Simulation summary

[DFT (LDA)] Nb4AlC3 in P63/mmc: formation energy from the elements = -0.64 eV/atom
[B3LYP] lawrencite (Cl₂Fe) in R3̄m: formation energy from the elements = -1.28 eV/atom; vs lab value: formation enthalpy = -342 kJ/mol (298 K)
[AFQMC] AlCl₃ in C2/m, on the r2SCAN+rVV10 structure: atomization energy per atom = 3.76 eV/atom; vs lab value: cohesive energy = 333.6 kcal/mol
[r²SCANh] BaF₄Zn in Cmc2₁: static dielectric constant ε_0 = 11.8
[optB86b-vdW] TiP-type CMo: C33 = 484 GPa, C44 = 173 GPa, C66 = 178 GPa
[PBE0] Na2Ti2As2O in I4/mmm: atomic volume = 17.9 Å^3/atom
[SCAN] zircon DyO₄V (remark: 4f levels left out): theoretical minimum direct band gap = 3.34 eV; vs lab value: band gap = 3.72 eV (powder, diffuse reflectance)
[BLYP] LiNb3O8 in P21/c: atomic volume = 12.3 Å^3/atom; vs lab value: volume = 11.40 Å³/atom (diffraction)
[AM05] CrO₂Pd in R3̄m: unit-cell parameter a = 2.857 Å, c lattice constant = 18.246 Å; vs lab value: a = 2.923, c = 18.093 Å (delafossite, 300 K, hexagonal setting, synchrotron X-ray powder diffraction)
[PBE+D3] monoclinic O₄WZn: high-frequency dielectric constant ε_∞ = 5.28
[AM05] GdIr2 in Fd-3m: unit-cell parameter a = 7.501 Å; vs lab value: a = 7.55 Å (diffraction)
[vdW-DF3-opt2] C14 Cr₂Ti in P6₃/mmc: isotropic modulus of rigidity = 70.3 GPa, isotropic Young's modulus = 190 GPa, orientation-averaged Poisson's ratio = 0.348, C11 = 324 GPa, C12 = 150 GPa, C13 = 156 GPa